hybrid DFT (HSE06) gives the (11-20) surface of IrRhZn4Si2 (P-6m2) (8.1 Å film) a calculated band gap of 0.00 eV.

DFT (r2SCAN) predicts that the (001) surface plane of Mg<sub>3</sub>SSe<sub>2</sub> (Immm) (11.4 Å thick layer) has a CBM depth below vacuum of 3.38 eV.

hybrid DFT (HSE06) gives ZrTiWSi<sub>2</sub> (Cmmm) a calculated band gap of 0.00 eV.

mBEEF predicts that K on the Ag site in AgBS<sub>2</sub> (R3c) (site fraction 1/6) has a photon energy at which the absorption coefficient reaches 10 μm⁻¹ of 2.596 eV, a reflectance (589 nm) of 18.75 %, an index of refraction at 589 nm of 2.527, an optical constant k at λ = 589 nm of 0.001, an index of refraction at 193 nm of 2.222 and an optical constant k at λ = 193 nm of 0.967.

r2SCAN0 predicts that P substituting for O (4-fold site) in Ba2LaTaO6 (C2/m) (1 in 24) has a calculated largest energy gap near the Fermi level of 3.060 eV, a calculated energy gap between occupied and unoccupied states of 3.060 eV, a total spin moment m<sub>s</sub> of the cell of 1 Bohr magnetons and a highest spin moment of any atom of 0.327 Bohr magnetons.

DFT (PBEsol) predicts that Hf<sub>3</sub>TiIn<sub>2</sub>Al<sub>2</sub> (I4mm) has a longitudinal sound speed in the polycrystalline material of 4.458 km/s, an aggregate shear-wave velocity V<sub>S</sub> of 2.458 km/s and a Debye temperature from elastic constants of 306.0 K.

MS0 gives Pb<sub>2</sub>SnSeTe<sub>2</sub> (P3m1) (remark: doubtful) an electron effective mass of 0.12 m₀.

MACE-MPA-0 (machine-learned potential) predicts that a neutral Pt-on-Ir antisite in BaPtIrGe2 (I-4m2) (25-atom cell, from the pure elements) has a formation energy E<sub>f</sub> of -0.39 eV.

DFT-LDA predicts that As on the Se site (site 3 of 7) in In<sub>2</sub>Ga<sub>6</sub>Se<sub>7</sub>S (P3m1) (site fraction 1/21) has a calculated energy gap between occupied and unoccupied states of 0.000 eV.

HISS predicts that RhPt2Zn (Cmmm) has an electronic DOS in a window of about ±0.4 eV centered on the Fermi energy of 0.526 states/eV per atom.

DFT (r2SCAN) predicts that the (110) surface of Cs2TlMnCl6 (Fm-3m) (14.9 Å film) has a net magnetic moment μ of 0.40 μ_B/atom.

HSE06+D3(BJ) predicts that a neutral Ti-on-Zr antisite (site 2 of 2) in Zr<sub>2</sub>TiSn<sub>2</sub>Se<sub>10</sub> (P3m1) (vs. pure elements, 45 atoms/cell) (remark: doubtful: it includes the strain energy of another functional's geometry) has a formation energy E<sub>f</sub> of 1.11 eV.

In experiments on BaGe7P12 (R-3), the band gap is 1.6 eV (powder, diffuse reflectance). hybrid DFT (HSE06) predicts that BaGe<sub>7</sub>P<sub>12</sub> (R-3) has a calculated largest energy gap near the Fermi level of 1.668 eV and a calculated energy gap between occupied and unoccupied states of 1.668 eV.

DFT (r2SCAN) predicts that AlB2-type MgB2 (P6/mmm) has an electronic DOS in a window of about ±0.4 eV centered on the Fermi energy of 0.201 states/eV per atom.

hybrid DFT (HSE06) predicts that the (100) surface plane of HfGaAl (P4/nmm) (7.7 Å thick layer) has a vacuum work function of 4.22 eV.

DFT (PBEsol) gives NiCu<sub>2</sub>Sn<sub>4</sub> (C2/m) a lattice constant a of 7.252 Å, a lattice constant b of 4.184 Å, a c lattice constant of 9.151 Å, a theoretical density of 8.192 g/cm3, a mean nearest-neighbour distance of 2.566 Å and a mean bond length at the Sn site for 6-fold coordination of 2.758 Å.

HISS gives La<sub>4</sub>Te<sub>2</sub>SeS (P2/m) (remark: doubtful: the average over energy may be far from the value at the Fermi level itself, and can even change the other way) an electronic DOS in a window of about ±0.4 eV centered on the Fermi energy of 0.349 states/eV per atom.

DFT (r2SCAN) gives Li2Ba2ZrS5 (C2/m) a heat of formation of -2.04 eV/atom.

MGGAC predicts that the (001) surface plane of CsTl<sub>2</sub>NbTe<sub>4</sub> (I-42m) (18.0 Å thick layer) has an ionization energy of 5.75 eV.

DFT (PBEsol) gives CaIn<sub>2</sub>Ga<sub>2</sub> (I4/mmm) an electronic DOS in a window of about ±0.4 eV centered on the Fermi energy of 0.315 states/eV per atom.

DFT (r2SCAN) gives a neutral Ge vacancy defect in SnGeTe<sub>2</sub> (Fdd2) (32 atoms/cell) an average outward relaxation of the first-neighbor shell around the defect of 0.110 Å and a max. displacement of host atoms of 0.360 Å.

PET-OMAD-S (machine-learned potential) gives V<sub>9</sub>Mo<sub>2</sub> (C2/m) a heat of formation of -0.06 eV/atom.

DFT (PBEsol) gives Ti<sub>5</sub>Re<sub>2</sub>Mo (Pmm2) a heat of formation of -0.19 eV/atom.

DFT (r2SCAN) predicts that TaNbP<sub>2</sub> (C2) has a lattice constant a of 4.703 Å, a lattice constant b of 11.48 Å and a c lattice constant of 7.434 Å.

hybrid DFT (HSE06) predicts that CaAg6Ga4 (P-6m2) has a heat of formation of -0.13 eV/atom.

HSE06+D3(BJ) predicts that Hg substituting for Tl in SrTl2O2 (R-3m) (1 in 14) has a substitutional energy of 1.40 eV.

r2SCAN+D3(BJ)-ATM gives Na<sub>2</sub>Li<sub>2</sub>SrP<sub>2</sub> (R-3m) (remark: doubtful) a harmonic mean of the directional hole effective masses of 0.489 m₀.

DFT (r2SCAN) gives the (110) surface plane of IrCoCuAl (F-43m) (6.2 Å thick layer) an electronic DOS in a window of about ±0.2 eV centered on the Fermi energy of 0.551 states/eV per atom, a spin polarisation near the Fermi level of -36.21 % and a highest spin moment of any atom of 1.828 Bohr magnetons.

Stillinger-Weber (force field) gives Cd<sub>3</sub>HgSSe<sub>3</sub> (Amm2) an aggregate shear-wave velocity V<sub>S</sub> of 2.187 km/s and a Debye temperature from elastic constants of 241.5 K.

DFT (PBEsol) predicts that Ag<sub>2</sub>HgSiSe<sub>3</sub>Te (Cm) has an electronic DOS in a window of about ±0.4 eV centered on the Fermi energy of 0.151 states/eV per atom.

PBEsol+D3 gives a neutral Ga vacancy defect (site 2 of 4) in Ga<sub>4</sub>Al<sub>2</sub>PAs<sub>5</sub> (Pm) (24 atoms/cell) (remark: doubtful) a total spin moment m<sub>s</sub> of the cell of 0.000 Bohr magnetons and a highest spin moment of any atom of 0.000 Bohr magnetons.

DFT (r2SCAN) predicts that an isolated sheet of HfMoSn<sub>2</sub>Se<sub>8</sub> (C2/m) (2 ML) (remark: not the ground state) has an electronic DOS in a window of about ±0.2 eV centered on the Fermi energy of 0.315 states/eV per atom, a spin polarisation near the Fermi level of 61.55 % and a highest spin moment of any atom of 1.579 Bohr magnetons.